Calculated properties

When bulk MgO (Fm-3m) is measured, the band gap is 7.8 eV (direct). At the HSE06@PBE level, the (001) surface of MgO (space group Fm-3m) (12.8 Å film) shows a calculated band gap of 5.1 eV.

According to DFT-r2SCAN, the (100) surface of GeSi5 (space group I-4m2) (5.8 Å film, hydrogen-capped) has an ionization potential of 5.0 eV.

At the DFT (LDA) level, the (010) surface of Si2 Ti1 Zr1 (space group No. 26) (film thickness 10.3 Å) shows a density of states within about 0.2 eV of the Fermi level of 0.722 states/eV per atom.

At the DFT-PBEsol level, a neutral As self-interstitial (As<sub>i</sub>) in As1 In1 Pd5 (space group No. 123) (28-atom host supercell) shows a density of states within about 0.4 eV of the Fermi level of 0.361 states/eV per atom.

According to DFT-PBE, Ga substituting for Zn (next to 3 Sn and 7 Zn) in Zn3Sn (space group Pmmn) (8.33% Ga) has a lattice constant a of 4.294 Å, a lattice constant b of 5.415 Å, a lattice constant c of 6.594 Å, a mean distance from the doped site to its 10 nearest neighbours of 2.882 Å and a change in volume per atom of 1.202 %.

At the DFT-PBEsol level, Cd on a lattice site (Cd<sub>Ga</sub>) in Ga-I (1/32 substitution) shows a mean distance from the doped site to its 7 nearest neighbours of 2.745 Å and a change in volume per atom of 0.804 %.

Measurements on Mg (P63/mmc) find a = 3.209, c = 5.211 Å (hcp). According to DFT-PBEsol, hexagonal close-packed Mg has a lattice constant a of 3.169 Å and a lattice constant c of 5.171 Å.

At the DFT-PBEsol level, Ga5N2Sb3 (space group C2) shows a density of 6.189 g/cm³, a mean distance to the nearest neighbour of 2.182 Å, a lattice constant a of 11.84 Å, a lattice constant b of 5.423 Å, a lattice constant c of 8.474 Å and a β of the conventional cell of 133.0 °.

Experiment gives C (diamond, Fd-3m) a bulk modulus of 443 GPa (298 K). At the DFT-PBEsol level, hexagonal diamond (C) shows a bulk modulus of 452 GPa.

At the MS2 level, SrAg4AsSb (space group R3m) shows a density of states within about 0.4 eV of the Fermi level of 0.151 states/eV per atom.

According to DFT-PBEsol, the (010) surface of Al2 Ga2 Sr1 (space group No. 12) (film thickness 8.8 Å) has a mean distance to the nearest neighbour of 2.766 Å, a distance between the film's outermost nuclei of 7.016 Å and a shortest distance between two atoms of 2.587 Å.

At the DFT-PBEsol level, the (100) surface of In2GaNAs2 (space group Imm2) (5.8 Å film) shows an electron affinity of 4.3 eV.

In the lab, ScIn3 (Pm-3m) shows a volume of 22.18 Å³/atom (diffraction). According to PET-MAD-S 1.6 (machine-learned potential), AuCu3-type ScIn3 (space group Pm-3m) has a volume of 23 Å³ per atom.

According to DFT (LDA), Zr-site vanadium (site 2 of 4) in Pd3 Pt1 Si4 Zr4 (space group No. 6) (1/8 substitution) (remark: doubtful: it includes the strain energy of another functional's geometry) has a substitution energy of 2.0 eV.

At the PET-MAD-S 1.6 (machine-learned potential) level, C1 Nb1 Ta1 (space group No. 157) shows a bulk modulus of 240 GPa.

According to DFT (LDA), the (10-11) surface of N3 Ta2 V1 (space group No. 189) (film thickness 7.2 Å) has a work function of 4.2 eV.

At the DFT (LDA) level, the (0001) surface of Pb1 Ti3 (space group No. 194) (film thickness 7.1 Å) (remark: doubtful: it includes the strain energy of another functional's geometry) shows a surface energy of 1.9 J/m².

According to SevenNet-0 (machine-learned potential), the (111) surface of cubic Pt<sub>3</sub>Al (film thickness 4.5 Å) has a surface energy of 1.4 J/m².

At the DFT-PBEsol level, Al2 N7 Sc4 Y1 (space group No. 8) shows a formation energy of -1.7 eV per atom.

At the PBEsol+D3(BJ) level, a neutral C antisite on the Si site (C<sub>Si</sub>) in 3C-SiC (C-rich limit, 54-atom supercell) (remark: doubtful: it includes the strain energy of another functional's geometry) shows a formation energy of 3.6 eV.

According to CHGNet 0.3.0+D3(BJ) (machine-learned potential), the (110) surface of Al1 Sb1 (space group No. 216) (film thickness 8.7 Å) has a surface energy of 0.5 J/m².

As measured, Al1 O3 Sc1 (perovskite, Pnma) has a shear modulus of 140 GPa (isotropic aggregate). According to DFT-PBE, Al1 O3 Sc1 (space group No. 161) has a hole mass (harmonic mean over directions) of 1.114 m_e, a shear modulus (Hill average) of 98.05 GPa, a Young's modulus (Hill average) of 248.7 GPa, an elastic constant C11 of 362.1 GPa and an elastic constant C12 of 163.5 GPa.

According to DFT-PBE, Cd4 S1 Se2 Te1 (space group No. 38) has a mean distance from Se to its 4 nearest neighbours of 2.697 Å.

At the DFT-PBEsol level, Sr2AuC (space group Cmcm) shows a lattice constant a of 4.014 Å, a lattice constant b of 19.32 Å, a lattice constant c of 5.013 Å, a density of 6.563 g/cm³, a mean distance to the nearest neighbour of 2.680 Å and a shortest distance between two atoms of 2.530 Å.

According to r²SCAN+D3(BJ), a sheet of tetradymite-type Bi<sub>2</sub>Se<sub>2</sub>Te (1L) has a formation energy of -0.3 eV per atom.

According to DFT (LDA), the (010) surface of Nb1 Sn2 (space group No. 70) (film thickness 9.9 Å) has a density of states within about 0.2 eV of the Fermi level of 0.679 states/eV per atom.

According to PET-OMat-S (machine-learned potential), Pd3 Pt1 S4 (space group No. 69) has a bulk modulus of 99 GPa.

At the PET-OMAD-S+D3(BJ) (machine-learned potential) level, the (11-20) surface of Al2 As1 P1 (space group No. 160) (film thickness 6.0 Å) shows a surface energy of 1.2 J/m².

At the DFT (LDA) level, the (100) surface of Au1 Pd1 (space group No. 129) (film thickness 4.3 Å) shows a work function of 5.3 eV.

At the revTPSS level, Mg2SO (space group P4/mmm) shows a volume of 14 Å³ per atom.

At the DFT-PBE level, the (110) surface of half-Heusler HfNiSi (film thickness 10.1 Å) (remark: doubtful: it includes the strain energy of another functional's geometry) shows a surface energy of 2.4 J/m².

At the optB88-vdW level, a sheet of ScNbSe2Te2 (space group Pmn21) (2 layers) (remark: doubtful) shows a work function of 5.4 eV.